Simulation summary

Within DFT (LDA), HfTaNb2N4 [P2/m] (at 10 GPa) is found to have a volume of 10 Å³/atom. ordered Mo0.75W0.25Te2 [Imm2] (+1% equibiaxial strain in (010)) was studied in rev-vdW-DF2, where its volume equals 26 Å³/atom. rock-salt TiN [Fm-3m] was studied in DFT-PBEsol, where its volume equals 9 Å³/atom. When it is measured, the volume is 9.51 Å³/atom (diffraction). Within DFT-PBE, SiMo4Ge7 [Pm] (+0.5% biaxial strain in the (001) plane) is found to have a volume of 16 Å³/atom. Within PET-MAD-S 1.6 (machine-learned potential), B1 lead telluride is found to have a volume of 35 Å³/atom. When PbTe (Fm-3m) is measured, the volume is 33.61 Å³/atom (298 K, diffraction). Within DFT (LDA), PtCu3 [R-3m] is found to have a volume of 12 Å³/atom. TiWC [P3m1] (at 10 GPa) was studied in PET-MAD-S 1.6 (machine-learned potential), where its volume equals 12 Å³/atom. SrAl2Si2 [P-3m1] was studied in AM05, where its volume equals 22 Å³/atom. Y2Ni2BiSb [R3m] was studied in DFT-PBEsol, where its volume equals 21 Å³/atom. VMo2N3 [P-3m1] was studied in DFT-PBEsol, where its volume equals 9 Å³/atom. In2GaP3 [P3m1] (uniaxial [0001] strain of -0.75%) was studied in PET-OMat-S (machine-learned potential), where its volume equals 24 Å³/atom. ordered Hf0.5Ti0.5Ge [Amm2] was studied in PET-MAD-S 1.6 (machine-learned potential), where its volume equals 17 Å³/atom.